Computed values

GaAl₃N₄ (Cm), (001) plane strained biaxially by -0.5% | DFT-PBEsol | mean electron effective mass 0.28 m_e
Pb₃SnSeTe₃ (P4/mmm) | DFT (LDA) | bulk modulus 51 GPa
InAlP₂ (P-4m2) | hybrid DFT (HSE06) | calculated band gap 2.31 eV; vs experiment: Al0.5In0.5P (alloy, F-43m): smallest direct gap 2.69 eV (film, 5 K)
In2BAsSb2 (Pm) | PET-MAD-S 1.6 (machine-learned potential) | elastic Debye temperature 240.4 K
CuGaF₄ (R-3m) | DFT-PBE (remark: doubtful) | density of states within about 0.2 eV of the Fermi level 0.317 states/eV per atom | spin polarisation near the Fermi level -67.81 %
TaW₃S₆Te₂ (P3m1), uniaxially strained by +1.5% along [1-100], zero transverse strain | DFT (r2SCAN) | calculated band gap 0.00 eV
cubic perovskite CsHgF₃ (Pm-3m), (001) plane strained biaxially by +1.2% | DFT-PBEsol | volume 19.5 Å³/atom; vs experiment: unstrained CsHgF3 (Pm-3m): volume 19.09 Å³/atom (diffraction)
NbMoSe₄ (P-6m2) | PBE+D3(BJ) | density of states within about 0.2 eV of the Fermi level 0.466 states/eV per atom | Drude plasma energy (mean over directions) 2.058 eV | Drude plasma energy (in the basal plane) 2.456 eV | Drude plasma energy (along c) 0.801 eV | resistivity times mean free path, ρλ (mean over directions) 30.48 10⁻¹⁶ Ω m² | resistivity times mean free path, ρλ (in the basal plane) 21.55 10⁻¹⁶ Ω m²